DFT results

CoW$_{6}$Ta [P4/mmm, tetragonal] was studied in SevenNet-0 (machine-learned potential), where its elastic constant C44 equals 40.63 GPa, its Poisson's ratio (Hill average) equals 0.436, its longitudinal speed of sound in a polycrystal equals 4.365 km/s, its transverse speed of sound in a polycrystal equals 1.473 km/s and its elastic Debye temperature equals 198.7 K.

AgCuC$_{8}$N$_{6}$ [Cm, monoclinic] was studied in HSE06+D3(BJ), where its computed band gap equals 4.19 eV.

Experiment gives C6H18BGaO (P21/c) at ambient pressure a volume of 9.26 Å³/atom (190 K, diffraction). Within PET-OMAD-S+D3(BJ) (machine-learned potential), C$_{6}$H$_{18}$BGaO [P2$_{1}$/c, monoclinic] (under an applied pressure of 2 GPa) is found to have a volume of 7.1 Å³ per atom.

Within EAM (force field), Ti5W [P6/mmm] is found to have a volume of 17.8 Å³ per atom.